Simulation summary

- Al₄TeSeS₂ (R3m, no. 160): HSE06+D3(BJ) calculated band-gap energy 1.00 eV
- delafossite silver gallium oxide (R3̄m, no. 166), -1% uniaxial strain along [0001]: B3LYP calculated band-gap energy 2.49 eV; vs experiment: unstrained AgGaO2 (R-3m): optical gap 2.38 eV (optical onset)
- hexagonal hafnium diboride: WC calculated band-gap energy 0.00 eV; vs experiment: band gap 0 eV (a metal, no gap)
- HgPtCl₆ (C2/m, no. 12), +1.5% uniaxial strain along [001]: TASK calculated band-gap energy 1.76 eV
- MgAg2SnSe4 (P-42m), +1.5% uniaxial strain along [001]: HSE06 calculated band-gap energy 0.98 eV
- L12 MnPt3 (Pm-3m), +2% biaxial strain in the (111) plane: HSE12s calculated band-gap energy 0.00 eV
- CaLaIrGa (Amm2, no. 38): HSE06 calculated band-gap energy 0.00 eV
- Mg₃Rh₂Ir (Cmmm, no. 65): AM05 calculated band-gap energy 0.00 eV
- SrCuO₆I (P312, no. 149), +1.5% uniaxial strain along [1-100]: MGGAC calculated band-gap energy 1.40 eV
- ZrPd2Mg (Fm-3m): HSE12 calculated band-gap energy 0.00 eV
- TaNbTi₂C₃ (R3m, no. 160): PBEsol calculated band-gap energy 0.00 eV
- CsLaIn₂I₆ (R3, no. 146): HSE06 calculated band-gap energy 2.99 eV
- wurtzite beryllium telluride, +2.4% biaxial strain in the (0001) plane, other dimensions held: PBEsol+D3 calculated band-gap energy 2.53 eV; vs experiment: unstrained BeTe (F-43m): band gap 2.8 eV (indirect)
- Ni5SiAs (P4/mmm): HSE06 calculated band-gap energy 0.00 eV
- Cd₂Hg₃Te₅ (R3m, no. 160), -1% biaxial strain in the (0001) plane: HSE06 calculated band-gap energy 0.41 eV
- ScBiO₃ (Cc, no. 9), +3% biaxial strain in the (100) plane, other dimensions held: HSE06 calculated band-gap energy 4.00 eV
- VPt (Pm-3m), on the lattice of VRu: PBEsol+DMFT calculated band-gap energy 0.00 eV
- PbCdSn₂Se₄ (P2/m, no. 10), -0.8% biaxial strain in the (001) plane: HISS calculated band-gap energy 0.00 eV
- Hf₂S₃ (R3̄m, no. 166): HSE06 calculated band-gap energy 0.00 eV
- Fe₄Al₃ (I4/mmm, no. 139), +4.5% uniaxial strain along [001]: r2SCAN+SOC calculated band-gap energy 0.00 eV
- Mn₂CoAl (F4̄3m, no. 216), -0.5% uniaxial strain along [001]: WC calculated band-gap energy 0.00 eV
- CuIn₂PSe₂ (I4̄m2, no. 119), at 4 GPa: GW (G0W0 from HSE06) calculated band-gap energy 0.73 eV
- MgCaSe₂ (R3m, no. 160): optB88-vdW calculated band-gap energy 2.48 eV
- GeSi3 (R3m), +1.6% biaxial strain in the (0001) plane: HSE06 calculated band-gap energy 1.04 eV
- Sc₂GaP (Cmcm, no. 63): HSE06 calculated band-gap energy 0.00 eV
- ScPt₂Sn (P6₃/mmc, no. 194): WC calculated band-gap energy 0.00 eV
- InAl₃As₄ (I4̄2m, no. 121): PBEsol calculated band-gap energy 1.28 eV
- ZrAuAl (Amm2): HSE06 calculated band-gap energy 0.00 eV
- CaCuN (P42/mmc): LDA (remark: doubtful: the gap is so narrow that the bands may be crossed or inverted) calculated band-gap energy 0.07 eV
- Ta₄NiAl (I422, no. 97): HSE06 calculated band-gap energy 0.00 eV
- Cd₅HgS₆ (P31m, no. 157): r2SCAN+D3(BJ)-ATM calculated band-gap energy 1.31 eV
- In4N3As (Pm), on the lattice of In4N3P: r2SCAN+SOC calculated band-gap energy 0.00 eV